Simulation summary

Crystal & Symmetry & System & expt. & Method & Remark & Result \\
\hline
Al$_{4}$Se$_{3}$SCl$_{4}$ & P1 & - & - & MACE-MPA-0+D3(BJ) (machine-learned potential) & - & compression modulus 19 GPa \\
CsSrBiBr6 & P312 & +0.8% biaxial strain in the (11-20) plane & - & r2SCAN & without LO-TO splitting & highest optical phonon frequency at Γ 159 1/cm \\
Sb$_{3}$Al$_{2}$N$_{5}$ & I$\bar{4}$m2 & - & - & r2SCAN & - & lowest zone-center optical phonon frequency (negative if imaginary) -38.93 1/cm \\
Mo2Rh3Ni & P-6m2 & - & - & PET-OMat-S (machine-learned potential) & - & lowest zone-center optical phonon frequency (negative if imaginary) 65.84 1/cm \\
BaRhInSn & R3m & - & - & PBEsol & - & stiffness matrix element C13 38.81 GPa; stiffness matrix element C33 62.30 GPa; stiffness matrix element C44 24.68 GPa; ħω_p (directional average) 3.927 eV; free-carrier plasma energy in the ab plane 4.264 eV; ħω_p,c 3.146 eV \\
C40 MoSi$_{2}$ & - & strained +3.6% in shear between [1$\bar{1}$00] and [0001] & unstrained MoSi2 (I4/mmm): highest zone-centre phonon 440 cm⁻¹ (Raman scattering) & PET-OMAD-S (machine-learned potential) & without LO-TO splitting & highest optical phonon frequency at Γ 404 1/cm \\
Y$_{3}$Sc$_{3}$PtSi$_{2}$ & P$\bar{6}$2m & - & - & PET-MAD-S 1.6 (machine-learned potential) & - & enthalpy of formation -0.83 eV atom⁻¹ \\
ZrSi$_{2}$C$_{3}$ & Imm2 & - & - & vdW-DF & - & m$_{e}$* 0.36 m₀ \\
Ga5N2PAs2 & R3m & - & - & r2SCAN-L & - & volume per atom 17.6 Å³/atom \\
B2 FeSi & - & - & FeSi (phase not stated): band gap 0.05 eV (100 to 170 K, transport gap from intrinsic conductivity, intrinsic conductivity Arrhenius fit) & rSCAN & - & calculated bandgap energy 0.00 eV \\
Ga$_{3}$AlSbAs$_{3}$ & Pm & - & - & r2SCAN & - & lowest zone-center optical phonon frequency (negative if imaginary) 49.32 1/cm \\
In$_{4}$GeSb$_{2}$S & I$\bar{4}$2m & - & - & r2SCAN & - & volume per atom 31.5 Å³/atom \\
Ag$_{2}$CuAsSe$_{4}$ & I$\bar{4}$ & - & - & PET-MAD-S 1.6 (machine-learned potential) & - & volume per atom 24.4 Å³/atom \\
LiGaTe2 & P-4m2 & - & - & r2SCAN & - & lattice thermal conductivity at 300 K, averaged over x, y and z 11.43 W/m·K; lattice thermal conductivity perpendicular to the c axis at 300 K 14.51 W/m·K; κ$_{L}$ along the c axis at 300 K 5.270 W/m·K; mean phonon thermal conductivity κ$_{ph}$ at 300 K, excluding phonon-isotope scattering 12.03 W/m·K \\
SnAs4Se7 & P-3m1 & - & - & rVV10 & - & lowest zone-center optical phonon frequency (negative if imaginary) -41.28 1/cm \\
Ti$_{2}$PdAgAl$_{2}$ & P$\bar{6}$m2 & - & - & PBEsol & - & mean density of states in a window of roughly ±0.2 eV centred on E$_{F}$ 0.822 states/eV per atom; G$_{H}$ 54.33 GPa; Hill-averaged Young's modulus 143.9 GPa; stiffness matrix element C11 251.7 GPa; stiffness matrix element C12 103.4 GPa; stiffness matrix element C13 85.19 GPa \\
AuInTe$_{4}$ & C2/m & -3% isotropic strain within the (001) plane & - & HSE06 & - & volume per atom 30.2 Å³/atom \\
HfZr$_{3}$O$_{8}$ & I$\bar{4}$2m & - & - & r2SCAN & - & volume per atom 11.2 Å³/atom \\
Nb$_{2}$Pd$_{3}$ & Immm & +3% strain along [010], no Poisson relaxation & - & HSE06 & - & mean density of states in a window of roughly ±0.2 eV centred on E$_{F}$ 0.591 states/eV per atom; E(ε) − E(0) 12.58 meV/atom; uniaxial stress (+ tensile, − compressive) 8.309 GPa \\
2H-WSe$_{2}$ & - & strained +3.6% in shear between [11$\bar{2}$0] and [1$\bar{1}$00] & unstrained WSe2 (layer-type, P63/mmc): band gap 1.2 eV & GFN1-xTB (tight binding) & - & calculated bandgap energy 1.35 eV \\
MgScTiCSn & Pmmm & - & - & LDA & - & calculated bandgap energy 0.00 eV \\
Ba$_{3}$In$_{2}$O$_{6}$ & I4/mmm & - & - & MACE-MPA-0 (machine-learned potential) & - & enthalpy of formation -2.27 eV atom⁻¹ \\
Sc$_{4}$InAl & P$\bar{6}$m2 & - & - & PBEsol & - & stiffness matrix element C33 140.0 GPa; stiffness matrix element C44 47.13 GPa; ħω_p (directional average) 2.930 eV; free-carrier plasma energy in the ab plane 2.497 eV; ħω_p,c 3.646 eV; direction-averaged resistivity scaling figure of merit (ρ$_{0λ}$) 13.48 10⁻¹⁶ Ω m² \\
CoPdAgIn & Pmmm & on the lattice of PtPdAgIn & - & rMS-RPBEl & - & mean density of states in a window of roughly ±0.2 eV centred on E$_{F}$ 0.409 states/eV per atom; Fermi velocity averaged over the Fermi surface 5.449 10⁵ m/s; spin polarisation in the vicinity of the Fermi level -7.49 %; largest local magnetic moment (spin contribution) 1.864 μ_B \\